Calculated properties

Within revTPSS, ZnGa (space group Cmcm) is found to have a volume of 15.6 Å³/atom.

Sc2CrB6 (space group P6/mmm) (no spin) was studied in r2SCAN meta-GGA, where its volume equals 9.0 Å³/atom. In the lab, Sc2CrB6 (Pbam) shows a volume of 8.91 Å³/atom (diffraction).

Zr3TiFe8 (space group R3m, no. 160) was studied in r2SCAN meta-GGA, where its volume equals 14.5 Å³/atom.

Ga11WSe30 (space group P1) was studied in r2SCAN+rVV10, where its volume equals 25.6 Å³/atom.

TiNbFe4 (space group P-3m1) was studied in DFT (PBEsol), where its volume equals 12.2 Å³/atom.

SrLa3MgAlO8 (space group Amm2) was studied in r2SCAN meta-GGA, where its volume equals 13.2 Å³/atom.

Within r2SCAN meta-GGA, SmHf2N3 (space group P-3m1) is found to have a volume of 12.8 Å³/atom.

TbNiGe (space group Pnma, no. 62) was studied in r2SCAN meta-GGA, where its volume equals 17.7 Å³/atom.

Ba2PbBi2 (space group Immm, no. 71) was studied in r2SCAN+rVV10, where its volume equals 38.6 Å³/atom.

Within r2SCAN+rVV10, Cu6ZnGe (space group P4/mmm) is found to have a volume of 12.0 Å³/atom.

Within r2SCAN meta-GGA, MnNi4Ga3 (space group P4/mmm, no. 123) is found to have a volume of 12.0 Å³/atom.

Within r2SCAN+rVV10, CoAsS (space group Pca21) is found to have a volume of 14.2 Å³/atom. Experiment gives CoAsS (Pca21) a volume of 14.51 Å³/atom (diffraction).

Within r2SCAN meta-GGA, Ni2Sn (space group P6_3/mmc, no. 194) is found to have a volume of 13.6 Å³/atom.

Within r2SCAN+rVV10, Na2MgCl4 (space group Pbam, no. 55) is found to have a volume of 21.7 Å³/atom.

Within r2SCAN meta-GGA, zinc-blende SnC (space group F-43m) is found to have a volume of 16.1 Å³/atom.

Within r2SCAN+rVV10, GaSeCl (space group Pnnm, no. 58) is found to have a volume of 25.0 Å³/atom.